First-principles data

Formula	Symmetry	System	Functional	Remark	Result	experimental value
GeH4	I-43m	-	HSE06+D3	doubtful: two programs disagree under rev-vdW-DF2	a-axis length 5.400 angstrom	-
monoclinic LuTaO₄	P2/c, #13	-	HSE06	-	a-axis length 5.021 angstrom; unit-cell edge length b 5.682 angstrom; c lattice constant 5.224 angstrom; crystal density 9.379 g/cm3; mean distance to the closest neighbouring atom 1.967 angstrom; conventional unit-cell parameter β 93.91 °	a = 5.237, b = 5.424, c = 5.058 Å (M'-type fergusonite, P2/a, ceramic, P2/a setting, powder XRD, on the paper's own axes); LuTaO4 (phase not stated): density = 9.75 g/cm³
tetragonal GeSi₂	I4₁/amd, #141	-	r²SCAN	-	a-axis length 3.896 angstrom; c lattice constant 16.51 angstrom; crystal density 3.414 g/cm3; mean distance to the closest neighbouring atom 2.373 angstrom; minimum distance from Ge to its nearest neighbors 2.397 angstrom; maximum first-shell bond length around germanium 2.397 angstrom	-
orthorhombic Ba₄P₂O	Cmce, #64	-	r²SCAN	-	a-axis length 7.170 angstrom; unit-cell edge length b 16.62 angstrom; c lattice constant 7.495 angstrom; crystal density 4.663 g/cm3; mean distance to the closest neighbouring atom 2.880 angstrom; minimum distance from O to its nearest neighbors 2.610 angstrom	-
monoclinic Sr₂Cd₄AlInSi₂	C2, #5	P = 0.5 GPa	r²SCAN	-	a-axis length 6.334 angstrom; unit-cell edge length b 11.83 angstrom; c lattice constant 6.320 angstrom; crystal density 5.773 g/cm3; mean distance to the closest neighbouring atom 2.805 angstrom; minimum distance from In to its nearest neighbors 2.828 angstrom	-
orthorhombic Na₂AgCl₃	Immm, #71	-	HSE06	-	a-axis length 4.001 angstrom; unit-cell edge length b 5.630 angstrom; c lattice constant 11.92 angstrom; crystal density 3.219 g/cm3; mean distance to the closest neighbouring atom 2.811 angstrom; minimum distance from Cl to its nearest neighbors 2.809 angstrom	-
monoclinic Ti₂SSe₃	Pm, #6	ε_[100] = +1.5%, uniaxial	rVV10	-	a-axis length 6.111 angstrom; unit-cell edge length b 3.536 angstrom; c lattice constant 6.128 angstrom; crystal density 4.574 g/cm3; mean distance to the closest neighbouring atom 2.508 angstrom; minimum distance from Se to its nearest neighbors 2.569 angstrom	-
rhombohedral MgHgZn₂S₄	R3m, #160	(0001) in-plane biaxial strain of -2.4%	HSE06	-	a-axis length 3.864 angstrom; c lattice constant 39.72 angstrom; crystal density 4.695 g/cm3; mean distance to the closest neighbouring atom 2.372 angstrom; minimum distance from Mg to its nearest neighbors 2.406 angstrom; maximum first-shell bond length around magnesium 2.445 angstrom	-
hexagonal Mg₂CaBN₃	P6₃/mmc, #194	-	r²SCAN	-	a-axis length 3.841 angstrom; c lattice constant 15.70 angstrom; crystal density 2.342 g/cm3; mean distance to the closest neighbouring atom 1.759 angstrom; minimum distance from Mg to its nearest neighbors 2.021 angstrom; maximum first-shell bond length around magnesium 2.287 angstrom	-
K3BP2	C2/c	-	r²SCAN	-	a-axis length 9.336 angstrom; unit-cell edge length b 8.864 angstrom; c lattice constant 9.019 angstrom; crystal density 1.815 g/cm3; mean distance to the closest neighbouring atom 2.449 angstrom; conventional unit-cell parameter β 111.3 °	a = 9.362, b = 8.894, c = 9.013 Å (on the paper's own axes); K3BP2 (monoclinic): density = 1.802 g/cm³ (single crystal, X-ray density)
monoclinic Pb₇Sn₃	C2/m, #12	(001) in-plane biaxial strain of -1%	PBEsol	-	a-axis length 17.24 angstrom; unit-cell edge length b 4.895 angstrom; c lattice constant 6.945 angstrom; crystal density 10.43 g/cm3; mean distance to the closest neighbouring atom 3.364 angstrom; minimum distance from Pb to its nearest neighbors 3.341 angstrom	-
V3C	Cmcm	-	r²SCAN	-	a-axis length 2.979 angstrom; unit-cell edge length b 8.471 angstrom; c lattice constant 6.799 angstrom; crystal density 6.382 g/cm3; mean distance to the closest neighbouring atom 2.182 angstrom	-